Simulation summary

Calculations on SrMoF6 (P312) (+0.8% biaxial strain in the (11-20) plane) with BLYP yield a largest spin moment on one atom of 1.062 μB.
Measurements on unstrained CuGaO2 (rhombohedral delafossite, R-3m) find a highest zone-centre phonon of 729 cm⁻¹ (Raman spectroscopy). With r2SCAN, we obtain for delafossite CuGaO2 (R-3m) (under uniaxial strain of +0.8% in the [0001] direction) (remark: without LO-TO splitting) a highest zone-center phonon of 714 cm-1.
With vdW-DF, we obtain for Hf2SnGeO8 (C222) an energy of mixing from HfSnO4 and HfGeO4 in the I-4m2 structure of 6.392 meV/atom.
With MN12-SX, we obtain for ordered Ba0.5Sr0.5O (P4/mmm) a computed band gap of 3.4 eV.